Formula	Symmetry	Method	Volume per atom [Å^3/atom]	experiment
ScMg2Ni	Cmcm	DFT (r2SCAN)	19.0	-
Sr3Ir	Pnma	rev-vdW-DF2	34.2	-
Ba8Bi4O3	C2	r2SCAN+rVV10	35.3	-
B2 CaCd	-	DFT (r2SCAN)	27.8	-
pyrochlore Mn2In2O7	-	r2SCAN+rVV10	10.3	-
CrTi2O6	C2/m	r2SCAN+U	9.4	-
NaMgScWO6	P21	DFT (r2SCAN)	10.8	-
Sc4BS3	Cmmm	DFT (r2SCAN)	17.2	-
molybdenum triiodide	P6_3/mcm	r2SCAN+U+rVV10	37.5	-
Th2CI3	Ibam	DFT (r2SCAN)	32.5	-
CaMg4Zn	Pmma	DFT (r2SCAN)	24.0	-
Ca3Cu6Ga5	Immm	DFT (r2SCAN)	16.9	-
MnO2	I4/m	r2SCAN+U	11.3	volume 11.43 Å³/atom (diffraction)
TaMo3	Immm	DFT (r2SCAN)	16.1	-
potassium tetrachromate	Pc	r2SCAN+U	15.9	volume 16.19 Å³/atom (diffraction)
Te3SeO8	P-1	r2SCAN+rVV10	14.6	volume 14.64 Å³/atom (diffraction)
GaPbSb	I4mm	r2SCAN+rVV10	26.0	-
RbCuTe3	C2/c	hybrid DFT (HSE06)	35.3	-
In6WO12	R-3	DFT (r2SCAN)	12.3	volume 12.19 Å³/atom (diffraction)
LuMnGe2	Cmmm	DFT (r2SCAN)	17.9	-
InAlSe2	I4/mcm	DFT (r2SCAN)	26.1	-
CuFeGaO4	Imma	r2SCAN+U	10.4	-
Mg2HgS3	Cmc21	DFT (r2SCAN)	23.6	-
Nb6Mo5Ru	Immm	DFT (r2SCAN)	16.5	-
O'3-sodium manganese dioxide	-	r2SCAN+U	10.8	volume 10.70 Å³/atom (diffraction)
Sn5Se6	R-3m	optB86b-vdW	26.8	-
Sc5SbTe4	R-3m	r2SCAN+rVV10	25.4	-
NaGe2N3	Cmc21	hybrid DFT (HSE06)	12.2	-
Ru2Si	Pnma	DFT (LDA)	12.6	-
Fe2MoAl	Fm-3m	DFT (r2SCAN)	12.9	-
orthorhombic La2CoO4	Cmce	DFT (r2SCAN)	13.8	volume 13.50 Å³/atom (diffraction)
sodium germanate	P2_12_12_1	hybrid DFT (HSE06)	14.3	Na2GeO3 (Cmc21): volume 13.78 Å³/atom (diffraction)